[PET-OMat-S (machine-learned potential)] orthorhombic TaNbCo6Al4 intermetallic in Pmm2: isotropic shear modulus μ (Hill approximation) = 73.38 GPa, VRH Young's modulus = 191.8 GPa
[GGA-PBEsol] orthorhombic BaPbZr2O6 (barium lead zirconium oxide) in Amm2: theoretical density = 7.111 g/cc, mean nearest-neighbour (NN) spacing = 2.174 Å, lattice parameter along the a axis = 4.158 Å, b-axis lattice constant = 8.357 Å, lattice constant c = 8.372 Å, average distance from the Ba site to its 8 nearest neighbors = 2.875 Å
[PBE+D3] rock-salt cerium monosulfide: atomic volume = 22 Å³ per atom [measured: volume 24.11 Å³/atom (diffraction)]
[r²SCAN] cubic cobalt diselenide in Pa-3: electronic density of states near the Fermi level (within about 0.4 eV) = 0.712 states/eV per atom